Hg2NBr (R3m) (at 2 GPa) was studied in DFT-HSE06, where its calculated Eg equals 0.0 eV.

NaAgClBr (R3m) was studied in HSE06@PBE, where its calculated Eg equals 3.5 eV.

Within DFT-PBEsol, La2CoAlO6 (P4/mmm) (4 GPa) is found to have a calculated Eg of 0.0 eV.

Experimentally, BP (F-43m) has a band gap of 2.1 eV. zinc-blende BP was studied in AM05, where its calculated Eg equals 1.2 eV.

Within DFT-PBEsol, CoPtNi2Si4 (Pm) (under uniaxial strain of -0.8% in the [100] direction) is found to have a calculated Eg of 0.0 eV.

Experiment gives unstrained BiSI (Pnma) a band gap of 1.63 eV (band-edge photoluminescence peak at room temperature). demicheleite-(I) (BiSI) (Pnma) (under uniaxial strain of +3% in the [010] direction) was studied in PBE0@PBE, where its calculated Eg equals 2.9 eV.

Within DFT-PBEsol, PbZr3O4H6 (Fm-3m) (12 GPa) is found to have a calculated Eg of 1.3 eV.

Si2GeSn (P-4m2) (-1% equibiaxial strain in (110)) was studied in WC (remark: doubtful: the gap is so narrow that the bands may be crossed or inverted), where its calculated Eg equals 0.1 eV.

SiGe5N8 (I-4) (-0.75% equibiaxial strain in (001)) was studied in PBE0, where its calculated Eg equals 4.5 eV.

Si2CGe (P3m1) ((11-20) biaxial strain, ε∥ = +1.6%, ε⊥ = 0) was studied in GFN1-xTB (tight binding), where its calculated Eg equals 0.0 eV.

Within DFT (LDA), MgZn6O7 (C2/m) is found to have a calculated Eg of 1.6 eV.

A sheet of Bi3AsSe6 (+4.8% uniaxial strain along a shortest lattice vector) was studied in PBE0@PBE, where its calculated Eg equals 1.6 eV.

Within HSE06@PBE, WMoO6 (Amm2) is found to have a calculated Eg of 3.0 eV.

Within DFT-HSE06, AlBP2 (P3m1) (in the unit cell of GaBP2) is found to have a calculated Eg of 1.3 eV.

Ge4SSeTe2 (Pm) (-0.8% biaxial strain in the (001) plane) was studied in SCAN, where its calculated Eg equals 0.3 eV.

Within GW (G₀W₀@PBE), MgCdTe2 (P-4m2) is found to have a calculated Eg of 2.5 eV.

Within r2SCAN+rVV10, HfSnSe2Te2 (Pm) (+2.4% equibiaxial strain in (100)) is found to have a calculated Eg of 0.0 eV.

An ultrathin sheet of InSe was studied in PBE+D3(BJ)+SOC, where its calculated Eg equals 1.6 eV.

MoSeTe (P-6m2) (+4.5% shear deformation between [11-20] and [0001]) was studied in DFT-PBEsol, where its calculated Eg equals 0.5 eV.

In experiments on MoSeS (P3m1), the optical gap is 1.78 eV (film, 1 layer, 0 K, photoluminescence of the neutral exciton). MoSeS (P-3m1) was studied in HSE06@PBE, where its calculated Eg equals 1.1 eV.

AuCuO (Cmme) was studied in PBE+D4 (remark: doubtful: the gap is so narrow that the bands may be crossed or inverted), where its calculated Eg equals 0.1 eV.

Experiment gives unstrained CuInSe2 (chalcopyrite, I-42d) a band gap of 1.02 eV (300 K). CuInSe2 (P-4m2) (-1% equibiaxial strain in (001)) was studied in rSCAN, where its calculated Eg equals 0.0 eV.

Within DFT-PBEsol, MgZnGe2O6 (R3) (under uniaxial strain of +1.2% in the [11-20] direction) is found to have a calculated Eg of 2.9 eV.

Within DFT-PBE, Ba2ZrPbO6 (P4/mmm) (+0.5% equibiaxial strain in (110)) is found to have a calculated Eg of 1.2 eV.

Within BLYP, LuTaO4 (P2/c) is found to have a calculated Eg of 4.2 eV.

Within DFT-PBE, Bi2SbCl (R-3m) is found to have a calculated Eg of 0.0 eV.

MoPt2-type VPt2 (Immm) (-1.2% biaxial strain in the (100) plane) was studied in DFT-PBE, where its calculated Eg equals 0.0 eV.

In experiments on Sb (amorphous), the band gap is 0.1 eV. Sb (Pm-3m) was studied in DFT (LDA), where its calculated Eg equals 0.0 eV.

K3Sb2Cl9 (P321) ((0001) biaxial strain, ε∥ = +3%, ε⊥ = 0) was studied in optB88-vdW, where its calculated Eg equals 2.6 eV.

Measurements on AlP (F-43m) find a band gap of 2.45 eV (300 K, indirect). B3 AlP was studied in GW (G₀W₀@LDA), where its calculated Eg equals 2.4 eV.

Within DFT-PBEsol, WTaRh3Al7 (P312) is found to have a calculated Eg of 0.0 eV.

Within HSE06@PBE, KNbO3 (Pm-3m) (-1.5% biaxial strain in the (110) plane) is found to have a calculated Eg of 3.3 eV.